Computed values

r2SCAN+rVV10 gives alpha-SnO (+1% (001) biaxial strain) a volume of 17 Å³/atom. In the lab, unstrained SnO (P4/nmm) shows a volume of 18.13 Å³/atom (296 K, diffraction).

RPBE gives Ca2BiTaO6 (P4/mmm) a density of states within about 0.2 eV of the Fermi level of 0.082 states/eV per atom.

PBE0@PBE gives Y2InGaO6 (P-6m2) (+2% uniaxial strain along [11-20], other dimensions held) a calculated smallest direct gap of 4.869 eV.

rVV10 predicts that 2H-WSe2 has a bulk modulus of 52 GPa. When WSe2 (P63/mmc) is measured, the bulk modulus is 72 GPa.

PBEsol gives CoPtCu (P3m1) a net moment of 0.6 μB/atom.

MACE-MPA-0 (machine-learned potential) gives HfTiN2 (P-6m2) (-3% biaxial strain in the (11-20) plane) an energy relative to the unstrained cell of 36.64 meV/atom and a mean in-plane stress, positive in tension of -19.18 GPa.

PBE predicts that Ti5Al2C3 MAX phase (-1% [0001] uniaxial strain) has a density of states within about 0.2 eV of the Fermi level of 0.314 states/eV per atom, an energy relative to the unstrained cell of 1.090 meV/atom and a uniaxial stress, positive in tension of -2.692 GPa.

PBE+D3(BJ) gives In2AlAs3 (P3m1) a volume of 27 Å³/atom.

PBEsol gives LaN3O6 (R3m) (-3.6% biaxial strain in the (0001) plane) (remark: doubtful) a hole mass (harmonic mean over directions) of 2.176 m_e.

GFN1-xTB (tight binding) gives GeSi3 (Cm) a volume of 23 Å³/atom.

r2SCAN0 gives CdZn3S2Se2 (P3m1) (-2.4% [1-100] uniaxial strain) a calculated smallest direct gap of 2.655 eV.

HSE06 predicts that SrSc2TiO6 (P4/mmm) (remark: doubtful: the step to a band edge, which was taken from another method's bands, may not hold here) has a calculated smallest direct gap of 1.145 eV.